Computed values

[DFT (PBEsol)] Li2BiSbO6 (R3), neutral Sb interstitial, 40-atom cell: largest shift of a host atom = 3.072 Å
[DFT (r2SCAN)] In, (001) slab, about 7 Å thick, with Fe for the outermost In (remark: doubtful): density of states within about 0.2 eV of the Fermi level = 0.549 states/eV per atom
[DFT (PBEsol)] SiGe15 (P3m1, no. 156): lattice constant a = 4.003 Å, lattice constant c = 26.23 Å
[PBE+D3(BJ)] MoPBr (R3m, no. 160), freestanding sheet, 4 layers: mean distance to the nearest neighbour = 2.490 Å, height between the outermost atoms = 21.65 Å, mean spacing of the layers = 6.078 Å
[DFT (r2SCAN)] Ru4IrCu3Al6 (Amm2), Sn substituting for Al (site 2 of 6), 16.7% Sn: lattice constant a = 2.987 Å, lattice constant b = 4.137 Å, lattice constant c = 31.61 Å, mean distance from the doped site to its 8 nearest neighbours = 2.759 Å, change in volume per atom = 6.295 %
[DFT (PBEsol)] Li4SO (P4/mmm) (remark: doubtful: the cell and its end members may not have kept one structure): energy of mixing from Li2O and Li2S in the Fm-3m structure = 123.6 meV/atom
[PBE+D3(BJ)] WSSe (Cm, no. 8), freestanding sheet, 2 layers: cleavage energy = 0.57 J/m²
[DFT (PBEsol)] Ge5SiN8 (I-4), neutral Cu interstitial, 28-atom cell: largest shift of a host atom = 0.503 Å
[DFT (PBE)] AlNO4 (I-4), (100) surface, 6.9 Å film: mean distance to the nearest neighbour = 1.411 Å, distance between the film's outermost nuclei = 8.394 Å, shortest distance between two atoms = 1.209 Å
[DFT (PBEsol)] AgCuAl2 (Pmmm), (110) surface, 4.1 Å film: work function = 4.45 eV
[HSE06@PBE] ZrSiO4 (I-4m2): computed band gap = 5.26 eV [expt.: ZrSiO4 (amorphous): band gap 6.0 eV]
[PBE+D3(BJ)] NbSe2 (P63/mmc), sheet, 2 layers: work function = 5.55 eV [expt.: NbSe2 (P63/mmc): work function 5.9 eV]